DFT results

Q: What does PBEsol give for the scandium aluminum nitride Sc₆AlN₇ [R3̄] (remark: doubtful: the gap is so narrow that the bands may be crossed or inverted)?
A: The calculated electronic band gap is 0.09 eV.

Task: estimate the WC result for the manganese platinum bismuth antimonide Mn₄Pt₄BiSb₃ [P4̄3m].
Answer: calculated electronic band gap 0.00 eV

Q: What does HSE06 give for the cesium silver gold telluride Cs₂AgAuTe₂ [P6̄m2] (-0.5% [0001] uniaxial strain)?
A: The calculated electronic band gap is 0.29 eV.

Task: estimate the HSE06 result for intermetallic VIrNi [P6₃/mmc].
Answer: calculated electronic band gap 0.00 eV

Q: What does HISS give for CaIr₂SiP [I4mm]?
A: The calculated electronic band gap is 0.00 eV.

Task: estimate the r2SCAN result for α-LiMgP.
Answer: calculated electronic band gap 1.89 eV
In experiments on it, the band gap is 2.3 eV (cubic MgAgAs type (C1b, half-Heusler), powder, 300 K, UV-Vis diffuse reflectance).

Task: estimate the PBEsol+DMFT result for RuAl7 [P2/m].
Answer: calculated electronic band gap 0.00 eV

Task: estimate the rVV10 result for TaSnSSe₃ [P3m1] (applied [112̄0]–[11̄00] shear of +1.5%).
Answer: calculated electronic band gap 0.00 eV